First-principles data

When a neutral F monovacancy (next to 3 Ba and 1 Sr) in BaSrF₄ [Pmn2₁, No. 31] (24-atom supercell, referenced to the pure elements) is calculated with PBE, the formation energy is 6.4 eV.

When a (100) slab of GaAlP₂ [P4̄m2, No. 115] (13.4 Å thick) is calculated with LDA, the ionization potential is 5.6 eV.

When a neutral N monovacancy (site 4 of 4) in alpha-Si₃N₄ (28-atom host supercell, Si-rich regime) is calculated with PBEsol, the formation energy is 3.8 eV.

When the (110) surface of Na2Te [Fm-3m] (7.8 Å film) is calculated with PBE, the calculated band gap is 1.8 eV.

We ran r²SCAN on a (001) slab of PtSn₄ [Ccce, No. 68] (9.6 Å thick) and found that its density of states within about 0.2 eV of the Fermi level is 0.446 states/eV per atom.

When MgAl₂H₈ [P3̄m1, No. 164] is calculated with PBEsol+D3(BJ), the volume is 12 Å³ per atom.

We ran LAK on a neutral In monovacancy (site 2 of 2) in Sc₃In₂AlN₆ [P4mm, No. 99] (48-atom supercell, referenced to the pure elements) (remark: doubtful: it includes the strain energy of another functional's geometry) and found that its formation energy is 4.6 eV.

When Hf₃CN₂ [I4/mmm, No. 139] is calculated with PBEsol, the density of states within about 0.2 eV of the Fermi level is 0.244 states/eV per atom.

We ran PBEsol on Cl substituting for O (site 3 of 3) in Mg4ZnO5 [R-3m] (1 in 20) (remark: doubtful) and found that its net spin moment of the cell is 0.125 μB and its largest spin moment on one atom is 0.016 μB.

When CsMnSb [P4/nmm, No. 129] is calculated with PBE, the largest spin moment on one atom is 4.459 μB. Experiment gives it an ordered moment of 4.31 μB (powder, for Mn, 10 K, neutron diffraction).

We ran PBE on a (110)-oriented film of ScVSi₄ (thickness ≈ 8 Å, indices referred to the ordered cell, La substituted for the outermost Sc) (remark: doubtful: the cells may differ in a second way, such as a distortion that only some of them made, so their differences needn't come from the stated change) and found that its net magnetic moment is 0.1 μB per atom.

When the (010) surface of Ag2PdO2 [Immm] (6.8 Å film) is calculated with PBE, the surface energy is 0.7 J/m².

We ran HSE06 on a (112̄0) slab of B₂NP [R3m, No. 160] (7.3 Å thick) and found that its calculated smallest direct gap is 1.825 eV.

We ran PW91 on a (001) slab of stishovite (SiO₂) [P4₂/mnm, No. 136] (5.4 Å thick) (remark: doubtful: it includes the strain energy of another functional's geometry) and found that its surface energy is 1.2 J/m². When SiO2 (amorphous) is measured, the mean surface energy is 0.259 J/m² (296 K, surface in air, HF solution calorimetry).

When a neutral Te monovacancy (site 2 of 2) in a sheet of As₂Te₃ (30-atom host supercell, Te-rich regime) is calculated with PBEsol (remark: doubtful: it relaxed to a cell whose proportions differ from the given one's by over 8%), the formation energy is 0.6 eV.

We ran PBE on a (010) slab of MnP-type PdSn (7.8 Å thick) and found that its density of states within about 0.4 eV of the Fermi level is 0.459 states/eV per atom.

We ran PBE0@PBE on a sheet of Ge2NBr [Pmn21] (2 layers) and found that its calculated band gap is 2.1 eV.

When a (001)-oriented film of LiBr (thickness of about 14 Å, with substitution of the outermost Li by Cu) is calculated with PBE, the ionization potential is 4.8 eV.

We ran PBEsol on a (112̄0) slab of GaAlSb₂ [P3m1, No. 156] (4.4 Å thick) and found that its electron affinity is 3.8 eV.

When In₂AlGaZn₂O₈ [R3m, No. 160] is calculated with PBE+D3, the mean electron effective mass is 0.22 electron masses.

When P substituting for Si (site 7 of 11) in SnSi11 [P3m1] (1 in 44) is calculated with MACE-MPA-0 (machine-learned potential), the substitution energy is 0.0 eV.

When a neutral Si-on-W antisite in WTi3Si4 [Pmm2] (32-atom cell) is calculated with PBE, the mean outward shift of the defect site's first shell of neighbours is -0.003 Å and the largest shift of a host atom is 0.138 Å.

When a (010) slab of HfZr₂Ni₃Al₃ [Amm2, No. 38] (11.8 Å thick) is calculated with PBEsol, the mean distance to the nearest neighbour is 2.524 Å, the distance between the film's outermost nuclei is 10.45 Å and the shortest distance between two atoms is 2.430 Å.

We ran PBE+D3(BJ) on a neutral Si monovacancy (site 3 of 3) in Ge₂Si₅C [Pmm2, No. 25] (32-atom supercell, referenced to the pure elements) (remark: doubtful: it includes the strain energy of another functional's geometry) and found that its formation energy is 2.4 eV.